Computed values

HSE06@PBE gives a sheet of WSSe [Cm] (2 layers) (remark: doubtful) an E_vac − E_VBM of 5.30 eV. In experiments on GaS (P63/mmc), the ionisation energy is 6.5 eV (ultraviolet photoemission in ultrahigh vacuum). HSE06 gives a two-dimensional (2D) nanosheet of 2H-GaS (2 monolayers) an E_vac − E_VBM of 6.50 eV. PBEsol predicts that InGaAlSb3 (100) [Imm2] (thickness t = 4.4 Å) has an E_vac − E_VBM of 4.86 eV. HSE06 predicts that wurtzite InN (11-20) (thickness t = 9.0 Å) has an E_vac − E_VBM of 5.92 eV. r2SCAN+rVV10 predicts that a sheet of SiS2 [P21/c] (3 layers) has an E_vac − E_VBM of 6.78 eV. Experiment gives CdTe (phase not stated) an ionisation energy of 5.78 eV (p-type, quoted as hole affinity). r²SCAN predicts that cinnabar CdTe (10-10) (thickness t = 17.0 Å) has an E_vac − E_VBM of 4.86 eV. HSE06@PBE gives a sheet of 3R-MoSe2 [R3m] (1 layer) (remark: doubtful: the step to a band edge, which was taken from another method's bands, may not hold here) an E_vac − E_VBM of 5.47 eV. PBE+D3 gives the (110) surface of CsKTe3 [Cmc21] (13.9 Å film) an E_vac − E_VBM of 4.31 eV. PBE predicts that the (010) surface of monoclinic ZrO2 [P21/c] (10.5 Å film) has an E_vac − E_VBM of 3.65 eV. PBE+D3(BJ) predicts that a two-dimensional (2D) nanosheet of MoTe4Br [P-1] (layer number N = 1) has an E_vac − E_VBM of 5.12 eV. HSE06@PBE predicts that the (100) surface of AlTaO4 [C2/m] (5.8 Å film) has an E_vac − E_VBM of 8.91 eV. HSE06@PBE gives the (11-20) surface of HgZn3S4 [P3m1] (5.8 Å film) an E_vac − E_VBM of 6.77 eV. Measurements on Bi2Te3 (R-3m) find an ionisation energy of 5.3 eV (photoemission threshold). LDA gives a two-dimensional (2D) nanosheet of Bi2Te3 [R-3m] (2 monolayers) an E_vac − E_VBM of 5.17 eV. r2SCAN+D3(BJ) predicts that a two-dimensional (2D) nanosheet of CaHBr [P4/nmm] (3 monolayers) has an E_vac − E_VBM of 7.15 eV. PBE predicts that Ga3NAs2 (100) [I-4m2] (thickness t = 3.8 Å) has an E_vac − E_VBM of 4.68 eV. r2SCAN+rVV10 predicts that Li2GaAlO4 (010) [C2/m] (thickness t = 7.1 Å) has an E_vac − E_VBM of 6.10 eV. WC gives a two-dimensional (2D) nanosheet of Bi2Se2Te an E_vac − E_VBM of 6.08 eV. HSEsol predicts that a two-dimensional (2D) nanosheet of BiSbSeTe2 [R3m] (3 monolayers) (remark: doubtful) has an E_vac − E_VBM of 4.97 eV. PBE0@PBE predicts that GeSi2 (110) [C2/m] (H-passivated thin film, t = 11.1 Å) has an E_vac − E_VBM of 5.46 eV. r2SCAN+D3(BJ) gives a two-dimensional (2D) nanosheet of Hf2Zr3S10 [C2/m] (2 monolayers) an E_vac − E_VBM of 6.74 eV. PBEsol predicts that the (11-20) surface of CdGeN2 [P3m1] (4.9 Å film) has an E_vac − E_VBM of 5.34 eV. HSE06@PBE predicts that Ga2AlSb3 (100) [Imm2] (thickness t = 8.7 Å) has an E_vac − E_VBM of 4.92 eV. PBE predicts that Al2CO (11-20) [P-6m2] (thickness t = 8.6 Å) has an E_vac − E_VBM of 5.09 eV. PBEsol gives GeSi5 (010) [Imm2] (H-passivated thin film, t = 11.6 Å) an E_vac − E_VBM of 4.55 eV.